| Crystal | Symmetry | Case | Theory | Result | observed |
|---|---|---|---|---|---|
| Ba4AgCu2InO8 | I4/mmm | - | r2SCAN | net spin moment 0.00 Bohr magnetons per atom | - |
| high-temperature cubic potassium perchlorate | - | - | the RPA on formation and cohesion (on PBEsol's orbitals) | cohesive energy E_coh from ACFDT-RPA 2.47 eV per atom; formation energy in the random phase approximation -0.56 eV per atom | KClO4 (Pnma): formation enthalpy = -433.46 kJ/mol (298 K) |
| AgInI4 | I-4 | - | r2SCAN | ε∞ (r2SCAN) 4.03 | - |
| PdPtBe2 | #139 | - | r2SCAN | net spin moment 0.00 Bohr magnetons per atom | - |
| CePd6Bi | #225 | - | r2SCAN | atomic volume 17.6 A^3/atom | - |
| NaAgZn2F6 | #225 | - | r2SCAN | calculated density 4.94 g/cm^3; signed distance to the hull of all other phases (positive above) 55 meV per atom; E_coh per atom 3.56 eV per atom | - |
| Rb2Sn2O3 | #59 | - | PBE | net spin moment 0.00 Bohr magnetons per atom | - |
| TiMo2C3 | #194 | - | r2SCAN | heat of formation -0.49 eV per atom | - |
| ThAu2Si2 | #139 | - | PBE | atomic volume 19.4 A^3/atom | - |
| Co4NiPt | #174 | - | r2SCAN | heat of formation -0.05 eV per atom | - |
| CeSiO4 | I41/amd | - | r2SCAN | heat of formation -3.35 eV per atom | formation enthalpy = -1972 kJ/mol (powder, 298 K, oxide melt solution calorimetry) |
| CsO (cesium peroxide) | #139 | - | r2SCAN+U | heat of formation -0.91 eV per atom | Cs2O2 (Immm): formation enthalpy = -497.87 kJ/mol, or -1.29 eV/atom (298.15 K) |
| CoO(OH) (cobalt oxyhydroxide) | #160 | - | r2SCAN+U | modulus of elasticity in shear 67.8 GPa; Young's modulus E 177 GPa | - |
| Li2MgPd3In2 | #71 | NM calculation | r2SCAN+rVV10 | calculated density 7.51 g/cm^3; E_coh per atom 3.53 eV per atom; density of states at the Fermi energy 0.344 per eV per atom | - |
| HgBr2 | Pbca | - | r2SCAN+D4 | computed direct gap Eg^dir 2.40 eV | HgBr2 (Cmc21): band gap = 3.3 eV |
| Ba2PtO2 | #87 | NM calculation | HSE06 | calculated density 7.97 g/cm^3 | - |